First-principles data

PBEsol run on lautite (CuAsS) finished: volume = 19 Å³/atom; vs observed: volume 19.35 Å³/atom (298 K, diffraction)
r²SCAN run on W3MoGeSi7 (Amm2) finished: density of states within about 0.4 eV of the Fermi level = 0.107 states/eV per atom
PBEsol run on PdNi3, (111)-oriented film, thickness of about 8 Å, with substitution of the outermost Ni by Co (remark: doubtful) finished: net magnetic moment = 1.0 μB/atom
LDA run on GeSi5C6 (P3m1), N dopant on a C site (NC) (site 6 of 6), 1 out of 24 (remark: doubtful) finished: net spin moment of the cell = 0.000 μB, largest spin moment on one atom = 0.000 μB